Simulation summary

Q: What does MACE-MPA-0+D3(BJ) (machine-learned potential) give for InSb (P63mc) (on the lattice of GaSb) (remark: without LO-TO splitting)?
A: The maximum zone-center phonon frequency (no LO-TO splitting) is 240 cm-1.
When unstrained InSb (zincblende, F-43m) is measured, the highest zone-centre phonon is 179.6 cm⁻¹ (300 K, polarized micro-Raman).

Task: estimate the PET-OMat-S (machine-learned potential) result for Re6SnGeC2 (P4/mmm) (remark: without LO-TO splitting).
Answer: maximum zone-center phonon frequency (no LO-TO splitting) 797 cm-1

Q: What does PET-OMat-S (machine-learned potential) give for N8Sc7Y (C2/m) (remark: without LO-TO splitting)?
A: The maximum zone-center phonon frequency (no LO-TO splitting) is 625 cm-1.

Q: What does PET-MAD-S 1.6 (machine-learned potential) give for a 2D sheet of Ge2SSe (in-plane εxx = εyy = +4.8%) (remark: doubtful: it relaxed to a cell whose proportions differ from the given one's by over 8%; without LO-TO splitting)?
A: The maximum zone-center phonon frequency (no LO-TO splitting) is 328 cm-1.